DFT results

Q: What does r²SCAN give for RuCu3Al4 (space group P4/mmm)?
A: The mean atomic volume is 13 Å³/atom.

Q: What does LDA (VWN) give for Ru2Co3 (space group C2/m)?
A: The net magnetization is 0.8 Bohr magnetons per atom.

Q: What does PET-OMAD-S (machine-learned potential) give for Sc3Ag2Al (space group P-3m1)?
A: The formation energy is -0.4 eV atom⁻¹.

Q: What does SCAN+rVV10 give for LaTaO4 (space group I41/a)?
A: The mean atomic volume is 14 Å³/atom.
Experimentally, LaTaO4 (Cmc21) has a volume of 13.70 Å³/atom (diffraction).

Q: What does mTASK give for MgBe3H4F4 (space group C2)?
A: The hole effective mass m_h* harmonically averaged over directions is 4.277 m_e.

Task: estimate the LDA+U result for ordered Ba0.5Sr0.5ZnOS (space group P3m1).
Answer: hole effective mass m_h* harmonically averaged over directions 0.623 m_e

Task: estimate the MS1 result for RbNaZn2P2 (space group P4mm).
Answer: formation energy -0.4 eV atom⁻¹

Task: estimate the GLLB-SC result for 4H-ZnS (space group P63mc) (-1% axial strain in the [0001] direction) (remark: doubtful: the result may owe much to the strain of another method's geometry).
Answer: calculated E_g^dir 3.588 eV
Measurements on unstrained ZnS (4H, P63mc) find a band gap of 3.85 eV.

Q: What does WC give for β-HgS (space group F-43m) (+2.4% shear strain between [110] and [001])?
A: The calculated band-gap energy is 0.0 eV.
Experiment gives HgS (F-43m) an optical gap of 0.54 eV (film, absorption edge from transmission and reflection).

Q: What does LDA give for SrAg5 (space group F-43m) (at 0.5 GPa) (remark: doubtful)?
A: The electronic DOS in a window of about ±0.2 eV centered on the Fermi energy is 0.501 states/eV per atom.

Task: estimate the SOGGA result for In2GaAl3N6 (space group P3m1).
Answer: effective mass of electrons 0.17 m_e

Q: What does PBEsol give for BaIrPdO6 (space group P312)?
A: The B_0 is 93 GPa.